Crystal  Space group  Case  Theory  Result  expt.
InBr  Cmcm  -4.5% biaxial strain in the (010) plane, other dimensions held  HSEsol  calculated electronic band gap 0.4 eV  InBr (Cmcm): band gap 2.13 eV (an indirect exciton gap, at 2 K, by wavelength-modulated absorption, on a single crystal)
Ni2Ir7  P-31m  -  DFT-HSE06  average DOS within approximately ±0.2 eV of the Fermi level 0.773 states/eV per atom  -
Ni8Fe2Nb  C2/m  -  DFT-HSE06  calculated electronic band gap 0.0 eV  -
LuNa3Cl6  R-3  -  DFT (LDA)  volume per atom 24 Å3/atom  -